When Mn3Ag2Cu5 intermetallic (P4/mmm) (under biaxial strain of +0.8% in the (001) plane) is calculated with MACE-MPA-0 (machine-learned potential), the elastic strain energy is 0.059 meV per atom and the avg. in-plane stress (+ = tension) is 0.065 GPa.

We ran DFT (PBEsol) on the rubidium potassium titanium chloride RbKTiCl6 (F-43m) (+0.5% strain applied along the [001] axis) and found that its calculated minimum direct energy gap is 2.088 eV.

When h-boron nitride (P6_3/mmc) (uniaxial ε_[1-100] = +2%, ε_⊥ = 0) is calculated with HSE06@PBE, the calculated minimum direct energy gap is 4.739 eV. When BN (hexagonal (layered), P63/mmc) is measured, the smallest direct gap is 6.42 eV (film, 300 K, photocurrent excitation spectroscopy).

When the tungsten niobium oxide WNbO4 (Cmmm) is calculated with DFT (PBE), the heat of formation is -2.2 eV atom⁻¹.

We ran DFT (PBE) on a two-dimensional (2D) nanosheet of CaH4HgO4 and found that its valence band maximum below the vacuum level is 4.4 eV.

When Fe2PtNi5 intermetallic (P4/mmm) is calculated with AM05, the average volume per atom is 11 A^3/atom.

When MoSeS (molybdenum sulfide selenide) (P-3m1) is calculated with PET-MAD-S 1.6+D3(BJ) (machine-learned potential), the average volume per atom is 19 A^3/atom.

We ran rigid-ion Morse (force field) on GeO6Si2 (C222) (-1% strain applied along the [001] axis) and found that its elastic strain energy is 0.404 meV per atom and its uniaxial stress (tension positive) is -0.849 GPa.

We ran MACE-MPA-0+D3(BJ) (machine-learned potential) on ordered In0.75Ga0.25Se0.75S0.25 (P3m1) and found that its frequency of the lowest Γ-point optical mode (negative values denote imaginary frequencies) is 21.25 cm-1.

When the sodium lithium manganese oxide Na2Li6MnO6 (P6_3cm) is calculated with PBE+U, the heat of formation is -1.9 eV atom⁻¹.

We ran DFT (PBE) on the zirconium gallium silicide Zr2GaSi3 (C2/m) and found that its average volume per atom is 17 A^3/atom.

When the titanium tungsten oxide TiWO5 (Pmm2) is calculated with DFT (r2SCAN), the calculated minimum direct energy gap is 0.625 eV.